{"compound": "orthorhombic YMgB₈", "space_group": "No. 26", "method": "r²SCAN", "volume [Å³/atom]": 9.9}
{"compound": "K3InBr3Cl", "space_group": "Pm-3m", "method": "PBEsol's harmonic phonons, and in part a learned potential's expansion of a structure that it relaxed and DFT didn't", "zero-point shift of the gap [meV]": -116, "shift of the gap at 300 K from the static crystal's [meV]": -412, "change of the gap with temperature near 300 K [meV/K]": -1.113}
{"compound": "orthorhombic Cr₂NbWO₈", "space_group": "No. 65", "method": "r²SCAN", "remark": "the magnetic order is undecided", "largest atomic moment [μB]": 2.39, "magnetisation [T]": 0.00, "size of the spin polarisation at Fermi level [%]": 0.0, "lead of parallel spins over the best other order [meV per magnetic atom]": -3}
{"compound": "AgCuB2S4", "space_group": "P2221", "method": "HSEsol", "net moment [μB/atom]": 0.00}
{"compound": "CaIrO3", "space_group": "Pnma", "method": "r2SCAN+rVV10", "density [g/cm³]": 8.23, "energy above competing phases [meV/atom]": 42, "cohesive energy [eV/atom]": 5.58, "states at Fermi level [per eV per atom]": 0.32}
{"compound": "tetragonal Tl₃VO₄", "space_group": "No. 121", "method": "HSE06", "calculated least direct gap [eV]": 2.64}
{"compound": "cubic Cs₄CaCr₃I₁₂", "space_group": "No. 204", "system": "transition: Curie", "method": "r2SCAN fit to orders", "Curie-Weiss temperature by the fit to orders [K]": 544, "magnon bandwidth by the fit to orders [meV]": 141, "spin-wave stiffness by the fit to orders [meV Å²]": 406}
{"compound": "tetragonal Tl₂Cu₂HfTe₄", "space_group": "No. 132", "method": "r2SCAN+rVV10", "volume [Å³/atom]": 29.1}
{"compound": "tetragonal NpF₄", "space_group": "No. 97", "method": "r²SCAN", "energy of formation [eV/atom]": -3.98}
{"compound": "rhombohedral BaPb₂FeO₆", "space_group": "No. 146", "method": "a learned potential, which relaxed it where DFT didn't", "volume, as a learned potential alone relaxes it [Å³ per atom]": 13.41, "formation energy, as a learned potential alone relaxes it [eV per atom]": -1.563, "energy above rivals, as a learned potential alone relaxes it [meV per atom]": 111}
{"compound": "tetragonal Na₇Fe₂O₂Cl₉", "space_group": "No. 139", "method": "a learned potential, which relaxed it where DFT didn't", "volume, as a learned potential alone relaxes it [Å³ per atom]": 21.00, "formation energy, as a learned potential alone relaxes it [eV per atom]": -1.883, "energy above rivals, as a learned potential alone relaxes it [meV per atom]": 46}
{"compound": "LaMn2Ge2", "space_group": "I4/mmm", "expt.": "ordered moment = 3 μB (for Mn, 2 K, neutron diffraction), saturation moment per atom = 0.62 μB (single crystal, 0 K, magnetization)", "method": "PBE", "largest atomic moment [μB]": 3.00, "magnetisation [T]": 0.00, "size of the spin polarisation at Fermi level [%]": 0.0, "lead of parallel spins over the best other order [meV per magnetic atom]": -62}
{"compound": "Hf2Ag7", "space_group": "I4/mmm", "method": "r²SCAN", "net moment [μB/atom]": 0.00}
{"compound": "hexagonal Nd₂(O₂)₃", "space_group": "No. 175", "method": "HSE06", "remark": "4f levels left out", "calculated least direct gap [eV]": 4.73}
{"compound": "tetragonal TiO₂", "space_group": "No. 137", "expt.": "TiO2 (rutile, P42/mnm): formation enthalpy = -218 kcal/mol (298 K)", "method": "r²SCAN", "energy of formation [eV/atom]": -3.21}
{"compound": "CaWMoO7", "space_group": "P1", "method": "r²SCAN", "shear modulus [GPa]": 23, "Young's modulus [GPa]": 60}
{"compound": "RbFeO2", "space_group": "I-42d", "method": "HSE06", "calculated band gap [eV]": 4.65}
{"compound": "Rb3CrS4", "space_group": "Cmc21", "method": "r²SCAN", "density [g/cm³]": 2.91, "cohesive energy [eV/atom]": 3.31}
{"compound": "tetragonal NpOS", "space_group": "No. 129", "method": "r²SCAN", "shear modulus [GPa]": 70, "Young's modulus [GPa]": 181}
{"compound": "cubic HfVF₆", "space_group": "No. 225", "method": "PBE", "calculated least direct gap [eV]": 1.78}
{"compound": "trigonal LiAlVF₆", "space_group": "No. 163", "method": "r2SCAN+U", "lead of parallel spins over the best other order [meV per magnetic atom]": -1}
{"compound": "orthorhombic ZrFeH₃", "space_group": "No. 63", "method": "r²SCAN", "largest atomic moment [μB]": 1.23, "magnetisation [T]": 0.00, "size of the spin polarisation at Fermi level [%]": 0.0, "lead of parallel spins over the best other order [meV per magnetic atom]": -40}
{"compound": "triclinic K₄PbO₃", "space_group": "No. 2", "system": "metal: K", "method": "r²SCAN", "reduction limit against K [V]": 0.10, "capacity for K of the first step of reduction [mAh/g]": 195, "oxidation limit against K [V]": 1.01, "capacity for K of the first step of oxidation [mAh/g]": 43}
{"compound": "triclinic TlScAlF₇", "space_group": "No. 2", "method": "r2SCAN+rVV10", "density [g/cm³]": 4.87, "energy above competing phases [meV/atom]": 17, "cohesive energy [eV/atom]": 5.33}